Task: estimate the r2SCAN result for ordered Si0.5Ge0.5O2 [C2221].
Answer: volume 14.3 Å3/atom

Experimentally, InS (Pnnm) has a volume of 23.29 Å³/atom (diffraction).
Q: What does PBE+D3(BJ) give for InS (indium monosulfide) [C2/m]?
A: The volume is 23.0 Å3/atom.

Task: estimate the PBEsol result for KRbHg7 [P3m1].
Answer: volume 28.3 Å3/atom

In experiments on InGaO3 (P63/mmc), the volume is 11.42 Å³/atom (diffraction).
Q: What does PBEsol give for InGaO3 [Cm]?
A: The volume is 12.0 Å3/atom.